Computed values

Q: What does GGA-PBE give for Heusler TiRu<sub>2</sub>Al (remark: without LO-TO splitting)?
A: The maximum zone-center phonon frequency (no LO-TO splitting) is 318 cm⁻¹.

Experimentally, Ni3Fe (Cu3Au type, Pm-3m) has an ordered moment of 2.97 μB (for Fe, ordered, neutron diffraction).
Q: What does GGA-PBE give for rhombohedral Ni<sub>3</sub>Fe (R-3m)?
A: The density of electronic states g(E) within roughly 0.2 eV on either side of the Fermi level is 1.215 states/eV per atom, the average Fermi velocity is 2.694 10⁵ m/s, the near-E<sub>F</sub> spin polarization is -70.27 % and the largest single-site spin moment (m<sub>max</sub>) is 2.567 Bohr magnetons.

Task: estimate the rVV10 result for a 2D sheet of Bi<sub>2</sub>Al<sub>2</sub>As<sub>3</sub>Br<sub>3</sub>.
Answer: calculated direct band gap 0.887 eV

Q: What does DFT-LDA give for BaSrHf2O6 (Amm2)?
A: The electron band mass is 0.45 mₑ.

Task: estimate the r2SCAN+rVV10 result for Al3PAs2 (Imm2).
Answer: longitudinal wave speed c<sub>L</sub> in a polycrystal 6.613 km/s, transverse acoustic velocity v<sub>T</sub> in polycrystalline form 3.762 km/s and elastic Debye temperature θ<sub>D</sub> 444.8 K

Experiment gives SiO2 (amorphous) an electron mass of 0.5 m_e (film, tunnelling effective mass, thermally grown thin oxide, Fowler-Nordheim tunnelling).
Task: estimate the GGA-PBE result for high quartz (SiO<sub>2</sub>) (-1.6% (0001) biaxial strain).
Answer: electron band mass 0.53 mₑ

Task: estimate the r²SCAN result for orthorhombic TiV<sub>2</sub>NbSi<sub>8</sub> (Pmm2) (-2% (001) biaxial strain) (remark: doubtful).
Answer: strain energy per atom 13.04 meV per atom

Q: What does GGA-PBEsol give for monoclinic Ru<sub>2</sub>IrNiSi<sub>8</sub> (P2/m) (+1% biaxial strain parallel to (001), zero out-of-plane strain)?
A: The density of electronic states g(E) within roughly 0.4 eV on either side of the Fermi level is 0.434 states/eV per atom, the strain energy per atom is 3.139 meV per atom and the avg. in-plane stress (+ = tension) is 3.549 GPa.

Q: What does GGA-PBE give for orthorhombic ScNbO<sub>4</sub> (Cmmm) (strained +2.25% in shear between [001] and [100])?
A: The hole conductivity effective mass (directional harmonic mean) is 2.187 mₑ, the strain energy per atom is 2.287 meV per atom and the σ<sub>shear</sub> is 2.691 GPa.

Q: What does AM05 give for tetragonal SnSi<sub>2</sub>Ge<sub>3</sub> (I-4m2) (remark: doubtful: the gap is so narrow that the bands may be inverted)?
A: The hole conductivity effective mass (directional harmonic mean) is 0.070 mₑ.

Q: What does rev-vdW-DF2 give for Pb4SSe3 (Pmm2)?
A: The average volume per atom is 28.7 Å³ per atom.

Q: What does PBE+D3(BJ) give for monoclinic ordered W<sub>0.25</sub>Mo<sub>0.75</sub>S<sub>1.5</sub>Se<sub>0.5</sub> (Cm)?
A: The formation energy per atom is -0.91 eV per atom.

Q: What does GGA-PBE give for α-Ti (P63/mmc) (remark: without LO-TO splitting)?
A: The maximum zone-center phonon frequency (no LO-TO splitting) is 178 cm⁻¹.

Task: estimate the WC result for Nb4MnC2S4 (P2/m, no. 10).
Answer: calculated band gap 0.00 eV

Q: What does GGA-PBE give for rhombohedral ScLuO<sub>3</sub> (R-3)?
A: The energy per atom referenced to the R32 atomic arrangement is -7.186 meV per atom.

Task: estimate the revPBE result for tetragonal PdInSi (I4mm) (using the AuInSi cell parameters).
Answer: density of electronic states g(E) within roughly 0.2 eV on either side of the Fermi level 0.469 states/eV per atom and average Fermi velocity 8.470 10⁵ m/s

Q: What does PBE+U give for Sr2EuCu8Pb3 (Pnnm)?
A: The average volume per atom is 21.4 Å³ per atom.

Q: What does AIREBO (force field) give for C (Fd-3m) (+2% biaxial strain in the (001) plane)?
A: The lowest zone-center optical phonon frequency (negative if imaginary) is 1514 cm⁻¹.

Task: estimate the MACE-MPA-0 (machine-learned potential) result for Sc2GaP3 (P-6m2).
Answer: formation energy per atom -0.85 eV per atom

Q: What does PBEsol+D3(BJ) give for InSbSe2Te (R3m) (-2% biaxial strain in the (0001) plane)?
A: The calculated band gap is 0.00 eV.

Q: What does r2SCAN+rVV10 give for rhombohedral GeZrN<sub>2</sub> (R-3m)?
A: The average volume per atom is 12.9 Å³ per atom.

Task: estimate the GGA-PBE result for orthorhombic ordered Ga<sub>0.75</sub>Al<sub>0.25</sub>N (Pmc2<sub>1</sub>) (+3% strain along the [100] axis, no transverse cell relaxation).
Answer: mean distance to the closest neighbouring atom 1.952 Å, minimum first-shell distance around N 1.912 Å and d<sub>max</sub> from N to its first coordination shell 2.002 Å

As measured, MgTiO3 (R-3) has a bulk modulus of 161 GPa (single crystal, high-pressure single-crystal X-ray diffraction).
Task: estimate the r²SCAN result for ilmenite-type MgTiO<sub>3</sub>.
Answer: incompressibility 179 GPa

Experimentally, K3ScV2O8 (P-3m1) has a volume of 15.36 Å³/atom (293 K, diffraction).
Q: What does PBE+U give for glaserite-type K<sub>3</sub>ScV<sub>2</sub>O<sub>8</sub>?
A: The average volume per atom is 16.1 Å³ per atom.